First-principles data

When GaAlO3 (alloy, R-3c) is measured, the band gap is 6.45 eV (film, XPS energy-loss onset).
Task: estimate the r2SCAN meta-GGA result for monoclinic GaAlO3 in C2/m.
Answer: calculated VBM–CBM gap 4.0 eV

Task: estimate the r2SCAN with HSE06 band edges result for Li on Mg's site in MgSe2O5 in Pbcn (in the growth that favours it most) (remark: further charges may be stable).
Answer: E_form (E_F at midgap) -0.15 eV

Q: What does r2SCAN+rVV10 with HSE06 band edges give for a vacancy on the In sublattice (VIn) in AgCdInSe3 in Cm (remark: further charges may be stable)?
A: The (+/−) defect level above the top of the valence band is 0.16 eV and the (+/−) defect level below the bottom of the conduction band is 0.58 eV.

Q: What does HSE06 hybrid DFT give for a (010) slab of GeSe2 in Fdd2 (half a layer of Se termination above Se and Ge, from the bulk band edges)?
A: The CBM depth below vacuum is 3.9 eV.

Q: What does r2SCAN meta-GGA give for a (001) slab of Pt3Ga in I4/mcm (2 Pt termination above PtGa)?
A: The vacuum work function is 5.3 eV.

Q: What does r2SCAN+U give for a (011) slab of K4Fe2O5 in P21/c (O termination above K, from the bulk band edges)?
A: The CBM depth below vacuum is 0.2 eV.

Task: estimate the r2SCAN with HSE06 band edges result for a vacancy on the Zn sublattice (VZn) in ZnInGaO4 in Cmcm.
Answer: zero-phonon energy for electron capture at a centre of charge -1 1.01 eV, relaxation energy for electron capture in charge state -1 0.93 eV, mean energy of the phonons coupled to electron capture by a center of charge -1 50 meV, lower bound on the electron–phonon coupling strength (Huang–Rhys S) for electron capture at defect charge -1 18.7 and classical barrier for electron capture by multiphonon emission at a center of charge -1 0.00 eV

Task: estimate the r2SCAN+rVV10 with HSE06 band edges result for As on S's site in P2S7 in P21/c (site 4e at 0.4 0.74 0.66, in the growth that favours it most).
Answer: E_f(q = +1, E_F = E_VBM) 0.79 eV, E_f(q = 0, E_F = E_VBM) 1.55 eV and E_f(q = -1, E_F = E_VBM) 3.46 eV

Measurements on ScIr2 (Fd-3m) find a volume of 16.53 Å³/atom (diffraction).
Q: What does r2SCAN meta-GGA give for C15 ScIr2 in Fd-3m?
A: The mean atomic volume is 17 A^3/atom.

Q: What does r2SCAN meta-GGA give for double perovskite Ba2NiOsO6?
A: The D(E_F) with spin-orbit interaction is 0.53 per eV per atom.

Q: What does r2SCAN+rVV10 give for a (0001) slab of Pt2S3 in R-3m (S termination above Pt, S and S)?
A: The cleavage energy E_cl is 26.3 meV/Å^2 and the mean in-plane tensile surface stress is 0.7 N/m.

Q: What does r2SCAN meta-GGA give for the Ti–Al complex (TiHf–AlZr) in HfZrO4 in Pc (atomically ordered alloy)?
A: The pair binding energy (energy released on pairing) for Al_{Zr}^0 + Ti_{Hf}^0 ⇌ (Al_{Zr}-Ti_{Hf})^0 is 0.16 eV, the pair binding energy (energy released on pairing) for Al_{Zr}^- + Ti_{Hf}^0 ⇌ (Al_{Zr}-Ti_{Hf})^- is 0.20 eV, the pair binding energy (energy released on pairing) for Al_{Zr}^- + Ti_{Hf}^- ⇌ (Al_{Zr}-Ti_{Hf})^2- is -0.03 eV and the pair binding energy (energy released on pairing) for Al_{Zr}^- + Ti_{Hf}^2- ⇌ (Al_{Zr}-Ti_{Hf})^3- is -0.12 eV.